Simulation summary

VPd12 (Im-3) by r2SCAN meta-GGA -> density of electronic states g(E) within roughly 0.4 eV on either side of the Fermi level 1.202 states/eV per atom
CuFeCoGe2 (Pmma) by DFT (PBEsol) -> density of electronic states g(E) within roughly 0.4 eV on either side of the Fermi level 0.662 states/eV per atom, Voigt–Reuss–Hill shear modulus 97.64 GPa, VRH-averaged elastic modulus E 250.2 GPa, Poisson's ratio ν_H in the Hill approximation 0.281, speed of sound (longitudinal, polycrystalline) 6.091 km/s, isotropic aggregate V_S 3.360 km/s
LaAgAl4Ge2 (R-3m), neutral Ge vacancy, 32-atom cell by LAK -> density of electronic states g(E) within roughly 0.4 eV on either side of the Fermi level 0.251 states/eV per atom
ScIr3B2 (P6/mmm) by r2SCAN+SOC (remark: doubtful: the cell's symmetry or starting geometry may have kept it from a lower structure) -> density of electronic states g(E) within roughly 0.4 eV on either side of the Fermi level 0.383 states/eV per atom
C14 TaCo2 (P63/mmc), Sn_Co center (site 2 of 2), on 1 of 24 sublattice sites by r2SCAN meta-GGA -> density of electronic states g(E) within roughly 0.4 eV on either side of the Fermi level 1.149 states/eV per atom, near-E_F spin polarization -17.96 %, total magnetic moment per cell 40.12 μ_B, largest local spin magnetic moment μ_spin 1.761 μ_B
ScMn6Ge6 (P6/mmm) by HSE06 hybrid DFT -> density of electronic states g(E) within roughly 0.4 eV on either side of the Fermi level 0.441 states/eV per atom, near-E_F spin polarization -39.14 %, largest local spin magnetic moment μ_spin 3.365 μ_B [lab value: ordered moment = 2.12 μB (for Mn, 1.5 K, neutron powder diffraction)]
SrScPt2In (I-4m2), Hg_In center, on 1 of 5 sublattice sites by r2SCAN meta-GGA -> density of electronic states g(E) within roughly 0.4 eV on either side of the Fermi level 0.607 states/eV per atom
Pd7AuNi4Zn4 (Fd-3m), large pair separation by r2SCAN meta-GGA -> density of electronic states g(E) within roughly 0.4 eV on either side of the Fermi level 0.671 states/eV per atom, near-E_F spin polarization -60.21 %, total magnetic moment per cell 6.053 μ_B, largest local spin magnetic moment μ_spin 0.792 μ_B
In8N3As5 (I-4m2), S_As center (site 2 of 2), on 1 of 10 sublattice sites by r2SCAN meta-GGA -> density of electronic states g(E) within roughly 0.4 eV on either side of the Fermi level 0.088 states/eV per atom
Hf3Zn3N (Fd-3m), Ag_Zn center (6-fold site), on 1 of 12 sublattice sites by r2SCAN+D3(BJ) -> density of electronic states g(E) within roughly 0.4 eV on either side of the Fermi level 0.555 states/eV per atom
A15 V3Sn by LAK -> density of electronic states g(E) within roughly 0.4 eV on either side of the Fermi level 1.217 states/eV per atom
CuAl4 (I4/mmm), Si_Al center (next to 12 Al), on 1 of 20 sublattice sites by r2SCAN meta-GGA -> density of electronic states g(E) within roughly 0.4 eV on either side of the Fermi level 0.308 states/eV per atom
SrCa2YSe4 (P2/m) by mBEEF -> density of electronic states g(E) within roughly 0.4 eV on either side of the Fermi level 0.275 states/eV per atom
BaSr3Pd (Pm-3m), neutral V_Pd center, 35 atoms/cell by DFT (PBEsol) -> density of electronic states g(E) within roughly 0.4 eV on either side of the Fermi level 0.911 states/eV per atom
Pt2AgS4 (I41/amd) by r2SCAN meta-GGA -> density of electronic states g(E) within roughly 0.4 eV on either side of the Fermi level 0.532 states/eV per atom
V3Al2C (P4132) by DFT-LDA -> density of electronic states g(E) within roughly 0.4 eV on either side of the Fermi level 0.554 states/eV per atom
Ta3Cu2AuZn6 (Cmmm) by r2SCAN meta-GGA -> density of electronic states g(E) within roughly 0.4 eV on either side of the Fermi level 0.343 states/eV per atom, Voigt–Reuss–Hill shear modulus 63.11 GPa, VRH-averaged elastic modulus E 166.3 GPa, alloy formation enthalpy from the P4/mmm parent compounds TaCuZn2 and TaAuZn2 0.621 meV/atom, Poisson's ratio ν_H in the Hill approximation 0.317, speed of sound (longitudinal, polycrystalline) 4.458 km/s
YPd5Al2 (Fmmm), Ga_Al center, on 1 of 8 sublattice sites by N12 (remark: doubtful) -> density of electronic states g(E) within roughly 0.4 eV on either side of the Fermi level 0.279 states/eV per atom
zirconium monosulfide (P4/nmm) by WC -> density of electronic states g(E) within roughly 0.4 eV on either side of the Fermi level 0.599 states/eV per atom
Hf8C4N (R-3m), O_C center (site 1 of 2), on 1 of 8 sublattice sites by vdW-DF3-opt1 -> density of electronic states g(E) within roughly 0.4 eV on either side of the Fermi level 0.364 states/eV per atom
Zr2CoAl8 (P4/mmm), neutral V_Al center (site 2 of 3), 33 atoms/cell by HSE06 hybrid DFT -> density of electronic states g(E) within roughly 0.4 eV on either side of the Fermi level 0.287 states/eV per atom
YRuAl11 (P-1), neutral V_Al center (next to 9 Al, 1 Ru and 2 Y), 26 atoms/cell by HSE06 hybrid DFT -> density of electronic states g(E) within roughly 0.4 eV on either side of the Fermi level 0.329 states/eV per atom
TiNbMo6 (Amm2), neutral V_Mo center (site 1 of 4), 32 atoms/cell by DFT (PBEsol) -> density of electronic states g(E) within roughly 0.4 eV on either side of the Fermi level 0.754 states/eV per atom
La2PtZn3Ga4 (P-4m2), neutral V_Pt center, 40 atoms/cell by r2SCAN meta-GGA -> density of electronic states g(E) within roughly 0.4 eV on either side of the Fermi level 0.413 states/eV per atom